First-principles data

Q: What does SOGGA give for an As_{P}^{0} center (site 4 of 6) in Ga3AlP3As [Pmm2, orthorhombic] (supercell of 32 atoms)?
A: The theoretical widest gap near the Fermi level is 1.237 eV and the theoretical gap between filled and empty levels is 1.237 eV.

Q: What does HSE06 give for Sn substituting for Zr in ZrGe2O6 [C2/c] (1 in 4)?
A: The theoretical widest gap near the Fermi level is 5.416 eV and the theoretical gap between filled and empty levels is 5.416 eV.

Task: estimate the PBEsol result for Zn4AuP7 [P1, triclinic] (closely spaced dopants).
Answer: theoretical widest gap near the Fermi level 0.431 eV and theoretical gap between filled and empty levels 0.431 eV

Q: What does M08-SO give for a Sb_{Se}^{0} center in Sb2SeTe2 [Pnma, orthorhombic] (supercell of 40 atoms) (remark: doubtful)?
A: The theoretical widest gap near the Fermi level is 2.487 eV, the theoretical gap between filled and empty levels is 2.487 eV and the net spin moment of the cell is 1 μB.
In the lab, undoped Sb2SeTe2 (R-3m) shows a band gap of 0.34 eV (296 K, optical transmission).